First-principles data

## InAl$_{2}$P$_{2}$As (I$\bar{4}$m2, no. 119), -3% isotropic strain within the (110) plane
PBEsol on HSE06 bands+SOC results
electron mobility at 300 K (mean over directions): 452.5 cm²/(V s)
electron mobility at 300 K (in the strained plane, on average): 392.1 cm²/(V s)
electron mobility at 300 K (normal to the strained plane): 573.2 cm²/(V s)
hole mobility at 300 K (mean over directions): 404.8 cm²/(V s)
hole mobility at 300 K (in the strained plane, on average): 452.2 cm²/(V s)
hole mobility at 300 K (normal to the strained plane): 309.8 cm²/(V s)

## Pb3SeTe2 (Immm), -1% biaxial strain in the (001) plane
GFN1-xTB (tight binding) results
volume: 28.3 Å³ per atom

## 1T-titanium diselenide
rVV10 results
density of states within about 0.4 eV of the Fermi level: 0.399 states/eV per atom
highest zone-centre vibration of the computed cell: 282.6 cm⁻¹

## t-lanthanum vanadate
DFT-PBEsol results
volume: 14.9 Å³ per atom
experiment: LaVO4 (P21/c): volume = 13.91 Å³/atom (diffraction)

## Ca2MgPd2 (Immm), +1.6% biaxial strain in the (001) plane
r2SCAN+D3(BJ)-ATM results
density of states within about 0.2 eV of the Fermi level: 0.402 states/eV per atom
energy relative to the unstrained cell: 4.153 meV/atom
mean in-plane stress, positive in tension: 1.846 GPa

## ordered HgTeSe$_{1.5}$S$_{0.5}$ (Cm, no. 8)
rVV10 results
lowest optical phonon at the zone centre (negative if imaginary): -33.50 cm⁻¹

## Ti2N2O (I4/mmm)
DFT-PBEsol results
remark: doubtful
mean electronic relative permittivity: 9.809
mean lattice thermal conductivity at 300 K: 23.32 W/(m K)
lattice thermal conductivity across the c axis at 300 K: 24.64 W/(m K)
lattice thermal conductivity along the c axis at 300 K: 20.67 W/(m K)
mean lattice thermal conductivity at 300 K with a single isotope of each element: 23.48 W/(m K)
long-wavelength refractive index (mean over directions): 3.132

## CaY$_{3}$ (P4/mmm, no. 123)
HISS results
remark: doubtful: it includes the strain energy of another functional's geometry
energy relative to the P-6m2 structure: 50.98 meV/atom

## BiSb$_{3}$O$_{6}$ (Pc, no. 7)
DFT (LDA) results
hole mass (harmonic mean over directions): 0.975 m_e

## SiSe$_{2}$ (silicon diselenide) (I$\bar{4}$2d, no. 122)
GW (G0W0 from HSE06) results
calculated smallest direct gap: 3.978 eV

## MgSnSiO$_{5}$ (Cc, no. 9)
TASK results
remark: doubtful
hole mass (harmonic mean over directions): 3.468 m_e

## ZrPdAl (P6$_{3}$/mmc, no. 194)
PBEsol+DMFT results
largest lasting moment of a d shell in the paramagnet: 0.000 μB
largest instantaneous moment of a d shell: 0.834 μB
mass enhancement of the quasiparticles: 1.009

## LaScGa$_{4}$ (P6/mmm, no. 191)
DFT-r2SCAN results
density: 6.299 g/cm³
mean distance to the nearest neighbour: 2.719 Å
lattice constant a: 4.351 Å
lattice constant c: 7.441 Å
mean distance from the Ga site to its 3 nearest neighbours: 2.512 Å

## Ag$_{3}$ScIn$_{2}$Te$_{6}$ (C2, no. 5)
r2SCAN-L results
calculated smallest direct gap: 0.738 eV

## Ba$_{4}$Y$_{3}$LuO$_{10}$ (Cm, no. 8), -2% isotropic strain within the (010) plane
DFT-PBEsol results
remark: without LO-TO splitting
highest zone-center phonon: 692 cm⁻¹

## ordered ZnSe$_{0.8}$Te$_{0.2}$ (R3m, no. 160)
PBEsol+D3(BJ)+U results
calculated band gap: 0.56 eV